Computed values

formula & space group & system & functional & remark & result & experimental value \\
\hline
L10 NiPt & P4/mmm & - & LDA (VWN) & doubtful: it includes the strain energy of another functional's geometry & relative total energy (P2 phase taken as zero) -38.73 meV atom⁻¹ & - \\
TiCu & R-3m & - & LDA & doubtful: it includes the strain energy of another functional's geometry & enthalpy of formation 0.1 eV/atom & TiCu (P4/nmm): formation enthalpy = -22.2 kJ/mol (powder, calorimetry) \\
Cr₂FeCoO₆ & R3 & - & PBE0 & - & highest spin magnetic moment among all atomic sites 4.023 Bohr magnetons & - \\
Al2GeSiO7 & Cm & -0.5% biaxial strain in the (001) plane & HSE06@PBE & - & calculated minimum vertical band gap 5.313 eV & - \\
GaAlNAs & R3m & +1% uniaxial strain along [0001] & PBE & - & unit-cell edge length a 3.540 angstrom; c 18.43 angstrom; D_calc 4.623 g/cm^3; average distance from each atom to its closest neighbor 2.116 angstrom; min. Ga–1NN distance 2.007 angstrom; longest Ga bond length in the first coordination shell 2.007 angstrom & - \\
Si2N2O & Cmc21 & +1% uniaxial strain along [001] & HSE06@PBE & - & calculated bandgap energy 6.4 eV & - \\
NiSe & P4/nmm & - & rev-vdW-DF2 & - & D(E) averaged from about 0.2 eV below to about 0.2 eV above EF 1.135 states/eV per atom; mean Fermi speed 3.020 10⁵ m/s; relative total energy (R3m phase taken as zero) 85.81 meV atom⁻¹ & - \\
β-Ge₃N₄ & - & relaxed from P63 & PBEsol & doubtful & enthalpy of formation -0.2 eV/atom & Ge3N4 (phase not stated): formation enthalpy = -68.2 kJ/mol (298 K) \\